- orthorhombic lead zirconium oxide (PbZrO3) in Amm2: SevenNet-0 (machine-learned potential) volume per atom 15.2 Å³ per atom; vs expt.: volume 14.36 Å³/atom (diffraction)
- cubic manganese tantalum oxide (Mn2Ta2O7) in Fd-3m, opposite spins on successive (001) layers: GGA-PBE volume per atom 12.6 Å³ per atom
- orthorhombic potassium vanadium antimonide (K7VSb4) in Pmn21: GGA-PBE volume per atom 38.8 Å³ per atom
- zincblende HfC: MS2 volume per atom 15.6 Å³ per atom
- hexagonal NbWS2Se2 in P-6m2, +1.5% uniaxial strain parallel to [0001]: GFN1-xTB (tight binding) volume per atom 17.6 Å³ per atom
- orthorhombic Ga3AlPAs3 in Amm2, -1.6% uniaxial strain parallel to [010]: PET-OMAD-S (machine-learned potential) volume per atom 21.9 Å³ per atom
- cubic calcium tungsten rhenium oxide (Ca2WReO6) in Fm-3m: CHGNet 0.3.0 (machine-learned potential) volume per atom 13.1 Å³ per atom
- CsHSO4 in P21/c, -1.6% uniaxial strain along [100]: GGA-PBEsol volume per atom 16.1 Å³ per atom; vs expt.: unstrained CsHSO4 (P21/c): volume 16.35 Å³/atom (diffraction)
- orthorhombic hafnium tin sulfide (HfSnS4) in Imma: MACE-MPA-0 (machine-learned potential) volume per atom 23.9 Å³ per atom
- rhombohedral bismuth ruthenium iron oxide (Bi2RuFeO6) in R3, -0.8% uniaxial strain parallel to [0001]: GGA-PBE volume per atom 12.8 Å³ per atom
- orthorhombic iridium nickel germanide (IrNiGe2) in Pmn21, +2% (001) biaxial strain: GGA-PBE volume per atom 15.3 Å³ per atom
- rhombohedral PdNi intermetallic in R-3m, input structure in space group R-3m: MEAM (force field) volume per atom 13.1 Å³ per atom
- tetragonal hafnium zirconium oxide (HfZr3O8) in I-42m: SevenNet-0+D3(BJ) (machine-learned potential) volume per atom 11.4 Å³ per atom
- CsCl-type FeAl, +2% uniaxial strain parallel to [001]: r²SCAN volume per atom 11.5 Å³ per atom; vs expt.: unstrained FeAl (Pm-3m): volume 12.32 Å³/atom (diffraction)
- orthorhombic MnFePtNi intermetallic in Pmmm, -3% uniaxial strain parallel to [100]: PET-OMat-S (machine-learned potential) volume per atom 12.9 Å³ per atom
- tetragonal zirconium silicide (ZrSi2) in I4/mmm: r²SCAN volume per atom 16.4 Å³ per atom; vs expt.: ZrSi2 (Cmcm): volume 16.71 Å³/atom (diffraction)